Calculated properties

At the HSE06+D3(BJ) level, In3GaSe2S2 in R3m shows a me* of 0.15 m₀.
According to optB86b-vdW, monoclinic Ca2N2F in C2/c (-1% biaxial strain in the (001) plane) has a calculated bandgap of 0.00 eV.
According to r2SCAN meta-GGA, titanite-type CaGe2O5 in C2/c (-2% uniaxial strain along [010]) has an a of 6.601 Å, a lattice constant b of 8.611 Å, a lattice parameter c of 6.929 Å, a density ρ of 4.872 g/cm^3, an average nearest-neighbor distance of 1.831 Å and a shortest center-to-vertex distance in the Ge coordination polyhedron of 1.747 Å. In the lab, unstrained CaGe2O5 (phase not stated) shows a density of 4.86 g/cm³.
At the BEEF-vdW level, orthorhombic ScZr2N3 in Immm shows a DOS near EF (about ±0.2 eV) of 0.273 states/eV per atom.
According to r2SCAN0, trigonal CsSnSbBr6 in P312 has a calculated smallest valence-to-conduction band gap at the same k-point of 4.165 eV.
According to HSE06 hybrid DFT, Ba2V3O9 in P21 (+0.5% biaxial strain in the (001) plane) has a calculated bandgap of 2.91 eV.
According to PBEsol+SOC, triclinic MoN2F4 in P-1 (at 1 GPa) has a net spin moment of 0.28 Bohr magnetons per atom.
According to r2SCAN meta-GGA, Cd2SnPbPSb3 in P1 has a DOS near EF (about ±0.4 eV) of 0.101 states/eV per atom, a Γ-point frequency of the computational cell's topmost phonon branch of 296.4 cm-1 and an alloy formation enthalpy from the C2 parent compounds Cd2Sn2PSb3 and Cd2Pb2PSb3 of -0.154 meV/atom.
At the DFT (PBEsol) level, orthorhombic VMoGe4 in Cmmm shows a lowest Γ-point phonon frequency excluding acoustic modes (imaginary reported as negative) of 131.4 cm-1, an electron-phonon coupling strength λ of 0.202 and an electronic MFP λe (T = 300 K) of 9.321 nm.
According to DFT-LDA, tetragonal GeS2 in P4_2/nmc has a cell volume per atom of 20.8 Å3/atom. Experiment gives GeS2 (I-42d) a volume of 22.88 Å³/atom (diffraction).
According to DFT (PBEsol), monoclinic Be2Cd2ZnHgS6 in Cm has a calculated bandgap of 1.28 eV.
According to r2SCAN meta-GGA, tetragonal SrPd2SiAs in I4mm has an a of 4.323 Å, a lattice parameter c of 10.17 Å, a density ρ of 7.051 g/cm^3 and an average nearest-neighbor distance of 2.611 Å.
According to HSE06 hybrid DFT, In4Al2PAs5 in P3m1 has a calculated bandgap of 1.05 eV.
At the r2SCAN+D3(BJ) level, rhombohedral ZrSe2 in R-3m shows a calculated smallest valence-to-conduction band gap at the same k-point of 1.356 eV. Experiment gives ZrSe2 (P-3m1) a smallest direct gap of 1.61 eV.
At the r2SCAN+rVV10 level, tetragonal Ti3RhNi2 in P4/mmm shows a cell volume per atom of 13.7 Å3/atom.
At the DFT (PBEsol) level, tetragonal Hf2TaAu in P4/mmm (remark: without LO-TO splitting) shows a highest-frequency Γ mode without LO–TO splitting of 165 cm-1.